Simulation summary

| formula | symmetry | lab value | theory | remark | result |
|---|---|---|---|---|---|
| cubic IrSn2 | Fm-3m, no. 225 | volume = 21.22 Å³/atom (diffraction) | PET-OMat (a learned potential that was trained on PBE), at its own relaxed structure and not DFT's | - | volume per atom 22 Å³/atom |
| B2 TiOs | Pm-3m, no. 221 | - | GGA-PBEsol | - | formation enthalpy -0.7 eV atom⁻¹ |
| A15 Nb3Pb | Pm-3n | volume = 18.30 Å³/atom (diffraction) | HSEsol | - | volume per atom 18 Å³/atom |
| α-samarium metal | - | ordered moment = 0.1 μB (rhombohedral, for Sm) | rVV10 | 4f moments left out | m_spin(Sm) 0.00 μ_B |